Computed values

## monoclinic TiGe$_2$O$_6$ [C2], (0 0 1) slab, 11.6 Å film
r2SCAN+rVV10 results
calculated min. direct gap: 4.130 eV

## Sn2SbS2I3 [Cmc21]
LDA results
calculated min. direct gap: 0.512 eV
experimental value: Sn2SbS2I3 (orthorhombic, Cmcm): band gap = 1.65 eV

## BaSeS [Cc]
HSE06@PBE results
calculated min. direct gap: 2.056 eV

## monoclinic W$_2$MoS$_4$Se$_2$ [Cm], 2D sheet, 1 layer
HSE06@PBE results
calculated min. direct gap: 2.166 eV

## α-germanium selenide [Pnma]
HSE06@PBE results
calculated min. direct gap: 1.361 eV
experimental value: smallest direct gap = 1.15 eV (single crystal, room-temperature absorption)

## rhombohedral In$_2$SeS [R3m], 2D sheet, 3 layers
PBE0@PBE results
calculated min. direct gap: 2.189 eV

## monoclinic Sn$_2$S$_3$Se [Pm], 2D sheet, 2 layers
HSE06 results
calculated min. direct gap: 1.710 eV

## cubic Ba$_2$YNbO$_6$ (BYNO) [Fm$\bar{3}$m]
PBE results
calculated min. direct gap: 3.031 eV
experimental value: band gap = 3.8 eV (powder, diffuse reflectance)

## monoclinic PbCd$_4$S$_5$ [C2/m], (0 1 0) slab, 7.8 Å film
LAK results
calculated min. direct gap: 1.596 eV

## rhombohedral RbLaO$_2$ [R$\bar{3}$m], (11$\bar{2}$0) slab, 5.6 Å film
HSE06@PBE results
calculated min. direct gap: 2.685 eV

## CaGa2As2 [R-3m], (11-20) surface, 4.0 Å film
PBE results
calculated min. direct gap: 1.116 eV

## monoclinic AgCuI$_2$ [P2$_1$/m]
HSEsol results
calculated min. direct gap: 2.221 eV

## monoclinic WMoS$_4$ [Pm], 2D sheet, 1 layer
HSE06@PBE results
calculated min. direct gap: 2.353 eV
experimental value: bulk WMoS4 (alloy, P63/mmc): smallest direct gap = 1.85 eV (photoluminescence)

## trigonal Ga$_2$TeSe [P3m1], 2D sheet, 1 layer
HSE06@PBE results
calculated min. direct gap: 1.926 eV
experimental value: GaTe0.5Se0.5 (alloy, monoclinic, C2/m): band gap = 1.8 eV (nanostructure, photoluminescence)

## diamond cubic Si [Fd-3m], (111) surface, 15.8 Å film, hydrogen-capped
r²SCAN results
calculated min. direct gap: 1.954 eV
experimental value: bulk Si (Fd-3m): smallest direct gap = 3.4 eV (300 K)

## BiSc2N3 [Immm]
HSE06 results
calculated min. direct gap: 1.671 eV